Simulation summary

- ZnCoPF (P2<sub>1</sub>/c, monoclinic): r2SCAN+rVV10 (remark: the magnetic order is undecided) magnetic moment 0.04 μB per atom
- intermetallic SrSn<sub>2</sub> (P-3m1, trigonal): DFT (r2SCAN) formation energy -0.59 eV per atom
- LaVS4 (P21/m): r2SCAN+rVV10 largest atomic moment 1.67 μB, magnetisation 0.00 T, lead of parallel spins over the best other order -22 meV per magnetic atom
- MoMnC (molybdenum manganese carbide) (Fdd2, orthorhombic): DFT (r2SCAN) bulk modulus 194 GPa
- SnAlAsO<sub>4</sub> (Pmc2<sub>1</sub>, orthorhombic): r2SCAN+rVV10 density 5.15 g/cm³, energy above competing phases 140 meV/atom, cohesive energy 5.15 eV/atom
- ZrMo<sub>2</sub>N<sub>4</sub> (zirconium molybdenum nitride) (P-31m, trigonal): DFT (r2SCAN) magnetic moment 0.00 μB per atom
- AgCu<sub>3</sub>PO<sub>2</sub> (Amm2, orthorhombic): r2SCAN+rVV10 formation energy -0.57 eV per atom
- Sc<sub>6</sub>AgGaC<sub>2</sub> (scandium silver gallium carbide) (Fm-3m, cubic): DFT (PBEsol) density 4.42 g/cm³, energy above competing phases 39 meV/atom, states at Fermi level 1.21 per eV per atom
- ZrTiWS<sub>7</sub> (zirconium titanium tungsten sulfide) (P1, triclinic): r2SCAN+rVV10 formation energy -1.26 eV per atom
- Al<sub>2</sub>RhSe<sub>5</sub> (aluminum rhodium selenide) (Pbam, orthorhombic): r2SCAN+rVV10 magnetic moment 0.00 μB per atom
- AgCs<sub>2</sub>SbCl<sub>6</sub> double perovskite: HSEsol volume 29.7 Å³ per atom; vs experiment: volume 30.32 Å³/atom (213 K, diffraction)
- K<sub>2</sub>TiO<sub>3</sub> (potassium titanium oxide) (Cmcm, orthorhombic): r2SCAN+rVV10 magnetic moment 0.00 μB per atom